orthorhombic Ba2SrTi3O9 in Amm2, #38 | DFT (PBEsol) | mean atomic volume 12.5 Å³/atom
trigonal VMo3N4 in P-3m1, #164, +1% (0001) biaxial strain | r2SCAN meta-GGA | mean atomic volume 9.8 Å³/atom
GaAlAsSb in R3m, +2% uniaxial strain along [0001] | PET-OMat-S (machine-learned potential) | mean atomic volume 27.0 Å³/atom
wurtzite InAs in P63mc, #186 | PBEsol+D3(BJ) | mean atomic volume 27.2 Å³/atom [observed: InAs (F-43m): volume = 27.79 Å³/atom (diffraction)]
C15 ZrV2 in Fd-3m, #227, -1.2% (001) biaxial strain | AM05 | mean atomic volume 16.0 Å³/atom [observed: unstrained ZrV2 (Fd-3m): volume = 17.09 Å³/atom (diffraction)]
rhombohedral CuAlAsCl in R3m, #160 | PBE+D3 | mean atomic volume 17.6 Å³/atom
monoclinic KNaH2S2 in Pm, #6 | DFT (PBE) | mean atomic volume 21.7 Å³/atom
hexagonal CaVIn9 in P63/mmc, #194 | DFT (PBE) | mean atomic volume 26.6 Å³/atom
δ′-Ti2N, under 2.5 GPa pressure | CHGNet 0.3.0 (machine-learned potential) | mean atomic volume 12.3 Å³/atom [observed: Ti2N (I41/amd) at ambient pressure: volume = 12.58 Å³/atom (diffraction)]
Pb4C3Ge in P-43m, +1.5% uniaxial strain along [110] | PET-MAD-S 1.6 (machine-learned potential) | mean atomic volume 22.1 Å³/atom
MoCo2Si6 in P-3m1, at 5 GPa | SevenNet-l3i5 (machine-learned potential) | mean atomic volume 13.3 Å³/atom
cubic Mg3As2 in Pn-3m, #224 | DFT-LDA | mean atomic volume 23.1 Å³/atom [observed: volume = 22.70 Å³/atom (diffraction)]
ZrTiSi4 in Amm2, -1.2% biaxial strain in the (001) plane | DFT (PBEsol) | mean atomic volume 14.9 Å³/atom
SnGe2Se3 in P-3m1, +1% biaxial strain in the (0001) plane | MACE-MPA-0 (machine-learned potential) | mean atomic volume 24.4 Å³/atom
rhombohedral SbGa4P3As2 in R3m, #160 | PET-OMat-S (machine-learned potential) | mean atomic volume 24.0 Å³/atom
CdZnSe2 in P3m1 | PET-OMAD-S (machine-learned potential) | mean atomic volume 25.2 Å³/atom
tetragonal SrMnAsBi in I4/mmm, #139 | PET-OMat-S (machine-learned potential) | mean atomic volume 27.1 Å³/atom
tetragonal perovskite SrZrO3 | RPBE | mean atomic volume 14.5 Å³/atom [observed: SrZrO3 (Pnma): volume = 13.79 Å³/atom (diffraction)]
monoclinic MnAu in C2/m, #12 | DFT (PBEsol) | mean atomic volume 15.6 Å³/atom
tetragonal RuCoAl2 in P4/mmm, #123 | DFT-LDA | mean atomic volume 12.0 Å³/atom
tetragonal BaFe2As2 | SevenNet-l3i5 (machine-learned potential) | mean atomic volume 20.1 Å³/atom [observed: volume = 20.43 Å³/atom (293 K, diffraction)]
hexagonal MoVS4 in P-6m2, #187 | rev-vdW-DF2 | mean atomic volume 17.4 Å³/atom
cubic Fe in Fm-3m, #225 | CHGNet 0.3.0 (machine-learned potential) | mean atomic volume 10.7 Å³/atom [observed: volume = 11.58 Å³/atom (diffraction)]
β-TaNO in P21/c, #14 | PET-OMAD-S (machine-learned potential) | mean atomic volume 10.6 Å³/atom [observed: volume = 10.76 Å³/atom (diffraction)]
zinc-blende GaP in F-43m | PET-OMAD-S (machine-learned potential) | mean atomic volume 20.1 Å³/atom [observed: volume = 20.24 Å³/atom (diffraction)]
orthorhombic NbPt2 in Immm, #71 | MACE-MPA-0 (machine-learned potential) | mean atomic volume 16.3 Å³/atom [observed: volume = 15.60 Å³/atom (diffraction)]
ZrTi2Nb2N5 in R3m | r2SCAN meta-GGA | mean atomic volume 10.5 Å³/atom
monoclinic ordered Hf0.5Ti0.5F4 in P2, #3 | PBE+D3(BJ) | mean atomic volume 14.7 Å³/atom
CoPt2Ni in P3m1, -3% biaxial strain in the (0001) plane | EAM (force field) | mean atomic volume 12.6 Å³/atom
trigonal MgSi2 in P-3m1, #164 | WC | mean atomic volume 19.4 Å³/atom
cubic BiSn in Fm-3m, #225, ε_[110] = -1%, uniaxial | PET-OMAD-S (machine-learned potential) | mean atomic volume 30.6 Å³/atom
monoclinic Sc2TiSiO7 in Cm, #8, -3.6% (001) biaxial strain | DFT (PBE) | mean atomic volume 12.2 Å³/atom